First-principles data

| Crystal | Symmetry | Theory | Volume [Å³ per atom] | lab value |
|---|---|---|---|---|
| B2Co13La3 | P6/mmm | DFT-r2SCAN | 14 | - |
| C12H12F6N2O4Si | P2_1/c | r2SCAN+rVV10 | 9 | - |
| GaPd3 | Cmcm | DFT-r2SCAN | 15 | - |
| Br8Ga2Mg3 | C2/m | r2SCAN+rVV10 | 29 | - |
| C3Si3Ta2Ti4 | C2/c | DFT-r2SCAN | 13 | - |
| YAu4Bi | P6/mmm | DFT-r2SCAN | 21 | - |
| K3Pm3Se8Th | R-3m | r2SCAN+rVV10 | 32 | - |
| Ti2Rh3Ir3 | Pmmm | DFT-r2SCAN | 14 | - |
| CaLa5Zn4 | P4/mmm | DFT-r2SCAN | 29 | - |
| K2TiI2Br4 | C2/m | r2SCAN+rVV10 | 33 | - |
| OSbYZn | P4/nmm | DFT-r2SCAN | 20 | - |
| NiSb2Sr2 | C2/m | r2SCAN+rVV10 | 29 | - |
| H5K | Imm2 | DFT-r2SCAN | 12 | - |
| AlB2-type calcium disilicide | - | DFT-r2SCAN | 20 | CaSi2 (P-3m1): volume 22.25 Å³/atom (diffraction) |
| CuSF | P-1 | DFT-r2SCAN | 14 | - |
| VCuSi | Pnma | DFT-r2SCAN | 13 | - |
| AlInMgZr | Pmmm | DFT-r2SCAN | 20 | - |
| AlVZn2 | P4/mmm | DFT-r2SCAN | 14 | - |
| HfO3Pu | Pnma | r2SCAN+U | 14 | - |
| PtSi2 | Cmce | DFT-r2SCAN | 15 | - |
| As2BiEuNa3Sr2 | Amm2 | r2SCAN+rVV10 | 28 | - |
| La5Fe2Te2 | Cmce | r2SCAN+rVV10 | 30 | - |
| FeNaSe3V | P2_1/m | DFT-r2SCAN | 21 | - |
| CuO20Ru4Sr10 | I4/m | r2SCAN+U | 14 | - |